| compound | symmetry | system | functional | remark | result | measured |
|---|---|---|---|---|---|---|
| VWS2Se2 | No. 187 | Se-site Sb, 1 of 8 replaced | PBE+D3(BJ) | - | unit cell dimension a 3.180 Å; lattice constant c 12.60 Å; average distance from the dopant site to its 3 nearest neighbors 2.779 Å; relative change in volume per atom 0.769 % | - |
| MnCa6N5 | No. 193 | neutral interstitial F, simulation box of 24 atoms | DFT-HSE06 | doubtful | calculated largest spacing between adjacent energy levels near the Fermi level 1.788 eV | - |
| AlGaTe2 | - | Pb substituting for Ga in a sheet, 20% Pb | DFT-PBEsol | - | net spin magnetic moment per cell 1 Bohr magnetons; largest local magnetic moment (spin contribution) 0.083 Bohr magnetons | - |
| wurtzite cadmium selenide | - | - | DFT-PBEsol | - | unit cell dimension a 4.307 Å; lattice constant c 7.030 Å; crystallographic density Dx 5.628 g cm⁻³; average nearest-neighbor distance ⟨dNN⟩ 2.636 Å; smallest interatomic separation 2.636 Å | a = 4.3 Å (hexagonal, point group 6mm, single crystal), density 5.6738 g/cm³ (wurtzite, 298 K, X-ray density) |
| L12 PdCu3 | Pm-3m | (111) surface, 8.6 Å film | PET-OMat-S (machine-learned potential) | - | surface energy γ 1.38 J/m2 | - |
| Pb2Cs2Br5Cl | No. 139 | - | DFT-PBEsol | - | electron effective mass 0.19 m_e | - |
| SnSiO4 | No. 65 | neutral Si-on-Sn antisite, 24-atom supercell at -1.5% (010) epitaxial strain, {110} in tetragonal indexing | DFT-r2SCAN | - | calculated largest spacing between adjacent energy levels near the Fermi level 3.146 eV; calculated highest occupied to lowest unoccupied eigenvalue gap 3.146 eV | - |
| Nb3CN2 | No. 187 | - | rev-vdW-DF2 | - | DOS near EF (about ±0.4 eV) 0.385 states/eV per atom | - |
| GaIn2AsSb2 | No. 44 | - | revTPSS | doubtful: it includes the strain energy of another functional's geometry | formation enthalpy -0.07 eV/atom | - |
| GaAl3P4 | No. 215 | - | DFT-PBEsol | - | bulk modulus B 86 GPa | - |
| Mn2LaGe2 | No. 139 | - | DFT-PBEsol | - | DOS near EF (about ±0.2 eV) 0.681 states/eV per atom; spin polarisation near the Fermi level -34.51 %; largest local magnetic moment (spin contribution) 2.182 Bohr magnetons | ordered moment 3 μB (for Mn, 2 K, neutron diffraction) |
| Au4NI | No. 119 | (100) slab, 14.4 Å thin film | DFT-r2SCAN | - | DOS near EF (about ±0.2 eV) 0.105 states/eV per atom | - |
| tantalum carbide (TaC) | No. 186 | C-site N (site 1 of 2), 1 of 16 replaced | DFT-PBEsol | - | DOS near EF (about ±0.4 eV) 0.377 states/eV per atom | - |
| Si2CGe | Pmn21 | (100) surface, 6.9 Å film | PET-OMat-S (machine-learned potential) | - | surface energy γ 1.10 J/m2 | - |
| SiGe3 | No. 156 | - | DFT-PBEsol | - | formation enthalpy 0.03 eV/atom | - |
| Ga5AlP3As3 | Pm | - | DFT-PBE | doubtful: it includes the strain energy of another functional's geometry | formation enthalpy -0.39 eV/atom | - |
| Ti2TaNbSi4 | No. 47 | neutral Ti vacancy defect (next to 8 Si and 4 Ta), simulation box of 32 atoms | DFT-r2SCAN | - | average displacement of first-nearest-neighbor atoms away from the defect site -0.110 Å; largest displacement magnitude among host-lattice atoms 0.265 Å | - |
| α-cristobalite silica | - | (001) slab, 8.9 Å thin film | DFT-r2SCAN | doubtful: it includes the strain energy of another functional's geometry | surface energy γ 2.15 J/m2 | SiO2 (phase not stated): mean surface energy 0.3 J/m² |
| Nb2AsP | No. 44 | (010) slab, 5.2 Å thin film | DFT-PBEsol | doubtful: it includes the strain energy of another functional's geometry | surface energy γ 2.73 J/m2 | - |
| L12 TiCo3 | Pm-3m | (111) surface, 4.1 Å film | DFT-PBEsol | doubtful | surface energy γ 2.59 J/m2 | - |
| Sn5Ba | No. 191 | (11-20) slab, 5.3 Å thin film | PET-OMAD-S (machine-learned potential) | - | surface energy γ 0.35 J/m2 | - |
| Zr2HfS4Se2 | No. 8 | - | r²SCAN+D3(BJ) | - | hole effective mass mh* harmonically averaged over directions 0.316 m_e; mixing energy relative to Hf3S4Se2 and Zr3S4Se2 in the C2/m structure -0.552 meV atom⁻¹ | - |
| CuCoSi4 | No. 166 | - | PET-OMat-S (machine-learned potential) | - | second-order elastic constant C44 41.85 GPa | - |
| SiGeN2O | No. 4 | - | MACE-MPA-0 (machine-learned potential) | - | volume 13.2 Å3/atom | - |